* monoclinic calcium tantalum nitride (Ca$_2$TaN$_3$) in C2/c, no. 15, (0 0 1) face: r2SCAN meta-GGA surface energy 1.16 J/m2
* orthorhombic Mg$_2$GaSbN$_4$ in Pmn2$_1$, no. 31: r2SCAN+rVV10 shear modulus 74 GPa, Young's modulus 189 GPa
* rhombohedral strontium molybdenum oxide (Sr$_3$MoO$_6$) in R$\bar{3}$, no. 148, Zn interstitial: r2SCAN, against HSE06's band edges defect's deepest level, from the nearer band edge 1.49 eV
* monoclinic indium gallium telluride (InGaTe$_3$) in Cc, no. 9: HSE06 hybrid DFT calculated least direct gap 1.43 eV, calculated band gap with spin-orbit coupling 1.17 eV
* hexagonal cadmium thorium molybdenum oxide (CdThMo$_3$O$_{12}$) in P6$_3$/m, no. 176: r2SCAN meta-GGA volume 15.7 Å³/atom; vs observed: volume = 15.54 Å³/atom (diffraction)
* monoclinic intermetallic Ni$_{13}$Ga$_9$ in C2/m, no. 12: r2SCAN meta-GGA volume 11.9 Å³/atom; vs observed: volume = 12.32 Å³/atom (diffraction)
* orthorhombic intermetallic Pt$_5$In$_2$ in Cccm, no. 66: r2SCAN meta-GGA net magnetic moment 0.00 μB/atom
* monoclinic BaHf(PO$_4$)$_2$ in C2/m, no. 12: r2SCAN meta-GGA density 4.70 g/cm³, energy above competing phases -15 meV/atom, cohesive energy 6.26 eV/atom